DFT results

Within HSE06, Si3Te4 in R-3m (remark: doubtful) is found to have a DOS within ~0.2 eV of E<sub>F</sub> of 0.381 states/eV per atom. Within HSE06, BaAl3 in Pmmm is found to have a DOS within ~0.2 eV of E<sub>F</sub> of 0.259 states/eV per atom. Hf2InAlC in P4/mmm was studied in LDA, where its DOS within ~0.2 eV of E<sub>F</sub> equals 0.568 states/eV per atom. Within r2SCAN, hexagonal YPt<sub>2</sub>Al<sub>3</sub> in P6/mmm, No. 191 is found to have a DOS within ~0.2 eV of E<sub>F</sub> of 0.383 states/eV per atom. Within HSE06, cubic HfPdCuIn in F-43m, No. 216 is found to have a DOS within ~0.2 eV of E<sub>F</sub> of 0.279 states/eV per atom and an average Fermi velocity of 6.238 10⁵ m/s. Within AM05, Hf2NbC2N in I4mm is found to have a DOS within ~0.2 eV of E<sub>F</sub> of 0.284 states/eV per atom. tetragonal Co<sub>4</sub>Al<sub>3</sub>Sn in P4/mmm, No. 123 (in the Co<sub>4</sub>Al<sub>3</sub>Ge lattice) was studied in LDA, where its DOS within ~0.2 eV of E<sub>F</sub> equals 0.639 states/eV per atom, its electron spin polarization in an energy window around E<sub>F</sub> equals 5.14 % and its largest on-site spin moment equals 0.385 Bohr magnetons. Within HSE06, orthorhombic Mo<sub>5</sub>Sn in Cmmm, No. 65 (in the Ta<sub>5</sub>Sn lattice) is found to have a DOS within ~0.2 eV of E<sub>F</sub> of 0.808 states/eV per atom. Within SCAN+rVV10, rhombohedral Pd<sub>4</sub>Mo in R-3m, No. 166 is found to have a DOS within ~0.2 eV of E<sub>F</sub> of 0.668 states/eV per atom. Within r2SCAN, TaIr in Cmcm is found to have a DOS within ~0.2 eV of E<sub>F</sub> of 0.535 states/eV per atom, an average Fermi velocity of 4.067 10⁵ m/s, a direction-averaged ω<sub>p</sub> of 4.107 eV and a direction-averaged ρλ of 14.20 10⁻¹⁶ Ω m². cubic CdPd<sub>2</sub>Cu in Fm-3m, No. 225 was studied in PBEsol, where its DOS within ~0.2 eV of E<sub>F</sub> equals 0.228 states/eV per atom, its average Fermi velocity equals 8.290 10⁵ m/s, its shear modulus (VRH average) equals 36.03 GPa, its isotropic Young's modulus in the Voigt–Reuss–Hill (VRH) scheme equals 100.4 GPa, its elastic constant C<sub>11</sub> equals 169.8 GPa and its elastic constant C<sub>12</sub> equals 150.7 GPa. Within PBEsol, Ga5N4Sb in Imm2 is found to have a DOS within ~0.2 eV of E<sub>F</sub> of 0.112 states/eV per atom. Within optPBE-vdW, CaMg3La2 in P4/mmm is found to have a DOS within ~0.2 eV of E<sub>F</sub> of 0.946 states/eV per atom, a direction-averaged ω<sub>p</sub> of 2.625 eV, a Drude plasma frequency for light polarized in the basal plane of 2.614 eV, a Drude ħω_p (c-axis component) of 2.647 eV, a direction-averaged ρλ of 23.83 10⁻¹⁶ Ω m² and a product of resistivity and electron mean free path in the ab plane of 23.57 10⁻¹⁶ Ω m². orthorhombic MgZr<sub>3</sub>Zn<sub>2</sub>NiAl<sub>2</sub> in Amm2, No. 38 was studied in HSE06, where its DOS within ~0.2 eV of E<sub>F</sub> equals 0.274 states/eV per atom. Hf3TaN4 in Pmm2 (+2.25% uniaxial strain along [100], other dimensions held) was studied in LDA, where its DOS within ~0.2 eV of E<sub>F</sub> equals 0.320 states/eV per atom. Within r2SCAN-L, beta1-Ni<sub>3</sub>Si (+2% [110] uniaxial strain) is found to have a DOS within ~0.2 eV of E<sub>F</sub> of 0.583 states/eV per atom, an average Fermi velocity of 1.502 10⁵ m/s, an E(ε) − E(0) of 3.475 meV per atom and a uniaxial tensile stress (negative in compression) of 5.204 GPa. tetragonal CeC<sub>2</sub> in I4/mmm, No. 139 was studied in PBEsol+SOC, where its DOS within ~0.2 eV of E<sub>F</sub> equals 1.529 states/eV per atom. tetragonal BaIr<sub>2</sub>BP in I4mm, No. 107 was studied in HISS, where its DOS within ~0.2 eV of E<sub>F</sub> equals 0.190 states/eV per atom. Lu2AuCuGe2 in P3m1 (on the lattice of Y2AuCuGe2) was studied in HSE06, where its DOS within ~0.2 eV of E<sub>F</sub> equals 0.120 states/eV per atom. Within LDA, rhombohedral Zr<sub>4</sub>Cr in R-3m, No. 166 is found to have a DOS within ~0.2 eV of E<sub>F</sub> of 1.073 states/eV per atom. As measured, Co4N (Pm-3m) has an ordered moment of 1.43 μB (film, for Co, 300 K, XMCD). gamma′-Co<sub>4</sub>N ((111) plane strained biaxially by -3%) was studied in TASK, where its DOS within ~0.2 eV of E<sub>F</sub> equals 0.828 states/eV per atom, its electron spin polarization in an energy window around E<sub>F</sub> equals -85.39 % and its largest on-site spin moment equals 2.049 Bohr magnetons. Within LDA (VWN), D019 Ti3In in P63/mmc is found to have a DOS within ~0.2 eV of E<sub>F</sub> of 1.051 states/eV per atom. Within OFR2, WPt2In in P4/mmm is found to have a DOS within ~0.2 eV of E<sub>F</sub> of 0.617 states/eV per atom. Within optB86b-vdW, rhombohedral MgSc<sub>2</sub>N in R-3m, No. 166 is found to have a DOS within ~0.2 eV of E<sub>F</sub> of 0.694 states/eV per atom and an average Fermi velocity of 2.550 10⁵ m/s. Ru2ZnAl3 in Cmmm (on the lattice of Ru2AuAl3) was studied in PBEsol, where its DOS within ~0.2 eV of E<sub>F</sub> equals 0.376 states/eV per atom, its direction-averaged ω<sub>p</sub> equals 4.532 eV and its direction-averaged ρλ equals 13.62 10⁻¹⁶ Ω m². Within r2SCAN, tetragonal WMoPt<sub>4</sub> in P4/mmm, No. 123 (+2.4% [001] uniaxial strain) is found to have a DOS within ~0.2 eV of E<sub>F</sub> of 0.627 states/eV per atom and a uniaxial tensile stress (negative in compression) of 7.125 GPa. Within HISS, orthorhombic MoSe<sub>3</sub> in Imma, No. 74 is found to have a DOS within ~0.2 eV of E<sub>F</sub> of 0.451 states/eV per atom. Within AM05, rhombohedral LaAuGa<sub>2</sub> in R-3m, No. 166 is found to have a DOS within ~0.2 eV of E<sub>F</sub> of 0.477 states/eV per atom and an average Fermi velocity of 5.401 10⁵ m/s. Within LDA, tetragonal PtLiZn in I4mm, No. 107 is found to have a DOS within ~0.2 eV of E<sub>F</sub> of 0.267 states/eV per atom and an average Fermi velocity of 6.990 10⁵ m/s. Zr2Ag3 in P4/nmm (+1% biaxial strain in the (100) plane) was studied in mBEEF, where its DOS within ~0.2 eV of E<sub>F</sub> equals 0.580 states/eV per atom. tetragonal LaAlGe in I4<sub>1</sub>md, No. 109 was studied in r2SCAN, where its DOS within ~0.2 eV of E<sub>F</sub> equals 0.152 states/eV per atom. Within rMS-RPBEl, rhombohedral Ti<sub>3</sub>Te<sub>5</sub>Se in R3, No. 146 is found to have a DOS within ~0.2 eV of E<sub>F</sub> of 0.450 states/eV per atom.